{"formula": "alpha-zirconium tungstate", "xc": "PBE+U", "formation enthalpy [eV atom⁻¹]": -2.63}
{"formula": "ruthenium metal (Ru)", "xc": "revPBE", "incompressibility [GPa]": 302, "measured": "bulk modulus 320.8 GPa (298 K, isothermal)"}
{"formula": "SrSn2Se4", "sg": "Fdd2", "xc": "r²SCAN", "remark": "it relaxed far from the starting structure", "lattice parameter along the a axis [angstrom]": 21.376, "length of lattice vector b [angstrom]": 21.298, "c-axis lattice parameter [angstrom]": 15.350, "measured": "a = 21.892, b = 21.893, c = 13.547 Å (293 K, diffraction, on the paper's own axes)"}
{"formula": "chalcopyrite AgFeSe2", "sg": "I-42d, No. 122", "xc": "r2SCAN+D3", "remark": "in its own antiferromagnetic order", "net spin moment [μB/atom]": 0.00}
{"formula": "table salt (NaCl)", "xc": "PBE0", "remark": "of the electrons alone, at long wavelengths", "RI": 1.54, "refractive index anisotropy (Δn)": 0.000, "measured": "refractive index 1.54 (approximate)"}
{"formula": "Ba2YCu3O7", "sg": "Pmmm", "xc": "GGA-PBE", "lattice parameter along the a axis [angstrom]": 3.827, "length of lattice vector b [angstrom]": 3.920, "c-axis lattice parameter [angstrom]": 11.793, "measured": "a = 3.82, b = 3.885, c = 11.676 Å (diffraction, on the paper's own axes)"}
{"formula": "spinel cadmium thiochromite", "sg": "Fd-3m, No. 227", "xc": "r2SCAN+D4", "V/N [Å^3/atom]": 19.2, "measured": "volume 19.05 Å³/atom (diffraction)"}
{"formula": "NaYTe4O10", "sg": "P42/nbc, No. 133", "xc": "r²SCAN", "V/N [Å^3/atom]": 16.9, "measured": "volume 16.82 Å³/atom (298 K, diffraction)"}
{"formula": "palladium(II) iodate (Pd(IO3)2)", "sg": "Pbca, No. 61", "case": "based on the r²SCAN-rVV10 crystal structure", "xc": "G₀W₀@PBE", "computed minimum vertical gap between the valence and conduction bands [eV]": 2.55}
{"formula": "hcp cobalt metal", "sg": "P63/mmc, No. 194", "xc": "r2SCAN0", "elastic modulus C33 [GPa]": 247, "elastic modulus C44 [GPa]": 74.7, "elastic modulus C66 [GPa]": 95.6, "measured": "C33 358.1 GPa (hcp, single crystal, 298 K, adiabatic), C44 78.3 GPa (hexagonal, single crystal, 293 K), C66 70.6 GPa (hexagonal, single crystal, 298 K)"}
{"formula": "hcp Cd", "sg": "P63/mmc", "xc": "r2SCAN+rVV10", "V/N [Å^3/atom]": 21.4, "measured": "volume 21.59 Å³/atom (diffraction)"}
{"formula": "strontium magnesium tetrafluoride (SrMgF4)", "sg": "P21, No. 4", "case": "with r2SCAN cell and atomic positions", "xc": "DD-RSH-CAM with spin-orbit coupling", "computed minimum vertical gap between the valence and conduction bands [eV]": 13.36}